Calculated properties

With vdW-DF3-opt2, we obtain for cubic Cu4RhCa (F-43m) (fixed CaAgCu4 cell) an electronic DOS in a window of about ±0.2 eV centered on the Fermi energy of 0.427 states/eV per atom.
With rVV10, we obtain for rhombohedral HfCuLiBr6 (R3) (shear strain of +1.5% between the [1-100] and [0001] directions) a lowest optical-branch frequency at the BZ center (negative for an imaginary mode) of 47.83 cm^-1.
Calculations on tetragonal GaAu3Mg4 (P4/mmm) with MS-B86bl (remark: doubtful: it includes the strain energy of another functional's geometry) yield a formation enthalpy of -0.54 eV atom⁻¹.
Calculations on monoclinic Sc6Se3TeO2 (C2/m) with r²SCAN yield a theoretical density of 5.107 g/cm^3, a mean distance to the closest neighbouring atom of 2.451 Å, a lattice parameter a of 6.401 Å, a unit-cell edge length b of 11.06 Å, a lattice constant c of 6.490 Å and an interaxial angle β in the conventional cell of 109.4 deg.
Experiment gives YVO4 (I41/amd) a highest zone-centre phonon of 890 cm⁻¹ (spontaneous Raman). Calculations on tetragonal yttrium vanadate (I41/amd) with r²SCAN (remark: without LO-TO splitting) yield a highest phonon wavenumber at q = 0 (without LO–TO splitting) of 916 cm^-1.
Calculations on Pd2Si (P-62m) with r2SCAN+rVV10 yield an electronic DOS in a window of about ±0.2 eV centered on the Fermi energy of 0.190 states/eV per atom.
With LDA, we obtain for hexagonal Cu3Ir (P63/mmc) an atomic volume of 11.8 Å3/atom.
Calculations on Ag2SnSeTe2 (Cmc21) with LDA (remark: doubtful: it includes the strain energy of another functional's geometry) yield a formation enthalpy of -0.05 eV atom⁻¹.
Calculations on cubic Al3CdN (Pm-3m) (fixed CdSc3N cell) with HSE06 (remark: without LO-TO splitting) yield a highest phonon wavenumber at q = 0 (without LO–TO splitting) of 165 cm^-1.
Calculations on rhombohedral Zn2CdBe2S5 (R3m) (fixed Be2CdZn2Se5 cell) with HSE06 yield a calculated minimum direct energy gap of 2.786 eV.
With WC, we obtain for ScCuSe2 (P-3m1) (remark: doubtful: it includes the strain energy of another functional's geometry) a formation enthalpy of -1.07 eV atom⁻¹.
Calculations on orthorhombic Au3Mg5 (Cmmm) with rev-vdW-DF2 (remark: doubtful: it includes the strain energy of another functional's geometry) yield a formation enthalpy of -0.51 eV atom⁻¹.